Calculations on trigonal Al6P2AsSb3 [P3m1, No. 156] with vdW-DF3-opt2 (remark: doubtful: the gap is so narrow that the bands may be inverted) yield an effective mass of electrons of 0.23 m0.
With DFT (r2SCAN), we obtain for trigonal Zn3CdMg2S6 [P3m1, No. 156] an average volume per atom of 21.5 Å^3/atom.
With SCAN+rVV10, we obtain for rhombohedral lithium cyanamide (Li2CN2) [R-3m, No. 166] an average volume per atom of 10.3 Å^3/atom. Experimentally, Li2CN2 (I4/mmm) has a volume of 11.78 Å³/atom (diffraction).
With DFT (r2SCAN), we obtain for monoclinic Ca4PAsI2 [P2/m, No. 10] an average volume per atom of 30.4 Å^3/atom.